[HSE06] Ag2 S4 W1 in I-42m, #121: computed bandgap energy = 2.20 eV
[r²SCAN+U] As1 Na1 Ni1 O4 in R-3, #148: computed bandgap energy = 3.67 eV
[HSE06] O5 Sn1 Th2 in P21/m, #11: computed bandgap energy = 2.11 eV
[r²SCAN] orthorhombic FeSi2: computed bandgap energy = 0.95 eV [experiment: band gap = 0.85 eV (β, direct)]
[r²SCAN] Ba39 O40 Ru1 in P4/m, #83: computed bandgap energy = 0.73 eV
[HSE06] Cs2NaLaI6 in Fm-3m: computed bandgap energy = 4.30 eV
[r²SCANh] Bi1 O36 Ta11 Y4 in P-1, #2: computed bandgap energy = 3.42 eV
[r²SCAN] Ti5TaBi2 in P4/mmm: computed bandgap energy = 0.00 eV
[HSE06] Ca3 O7 Sn2 in Cmc21, #36: computed bandgap energy = 4.49 eV
[HSE06] GdScS3 in Pnma: computed bandgap energy = 2.80 eV [experiment: band gap = 2.1 eV (optical band gap)]
[HSE06] Ba1 O4 Sr1 Zr1 in P-421m, #113: computed bandgap energy = 4.80 eV
[HSE06] KAgGeF6 in P321: computed bandgap energy = 4.95 eV
[HSE06] Ga1 Sb1 Si3 in Cc, #9: computed bandgap energy = 0.88 eV
[HSE06] Ca1 O3 Pd1 in P21/m, #11: computed bandgap energy = 1.77 eV
[r²SCAN+rVV10] PbLa3Sb4S12 in P1: computed bandgap energy = 0.00 eV
[HSE06] Ba3 O6 Tl2 in I4/mmm, #139: computed bandgap energy = 0.09 eV
[r²SCAN] Ca1 Ni4 Y1 in R-3m, #166: computed bandgap energy = 0.00 eV
[HSE06] O22 P6 Pt1 Sb2 in R-3, #148: computed bandgap energy = 2.53 eV
[r²SCANh] Ge1 P32 Si8 Sn8 Zn15 in P-4, #81: computed bandgap energy = 0.29 eV
[r²SCAN] Br1 C6 S2 Sc6 Ta3 in P63/mmc, #194, non-spin-polarized: computed bandgap energy = 0.00 eV
[r²SCAN] N8 Zr7 in R-3m, #166: computed bandgap energy = 0.00 eV
[DD-r²SCANH with spin-orbit coupling] Ca3CdO4 in I4/mmm: computed bandgap energy = 4.36 eV
[HSE06] Bi1 C1 Ca1 F1 O4 in C2/m, #12: computed bandgap energy = 4.37 eV
[DD-RSH-CAM with spin-orbit coupling] Be2 Cu1 Ga1 Te4 in I-4, #82: computed bandgap energy = 1.57 eV
[HSE06] Ba6 Nb3 O18 Ru2 Tl1 in P-3m1, #164: computed bandgap energy = 1.02 eV
[r²SCAN] K3 O14 V5 in P31m, #157: computed bandgap energy = 2.44 eV
[HSE06] Cs2HgSnS4 in Pbca: computed bandgap energy = 3.07 eV
[DD-r²SCANH with spin-orbit coupling] H8 K2 Zn3 in Pc, #7: computed bandgap energy = 6.37 eV
[HSE06] BaNd2CuO5 in P4/mbm (remark: 4f levels left out): computed bandgap energy = 3.59 eV
[HSE06] normal spinel Mg2SnO4: computed bandgap energy = 3.77 eV
[r²SCAN+rVV10] O36 Pb18 Te1 Ti5 in Cm, #8: computed bandgap energy = 1.12 eV
[r²SCAN] Sc3Zr3Ni2 in Pmc21: computed bandgap energy = 0.00 eV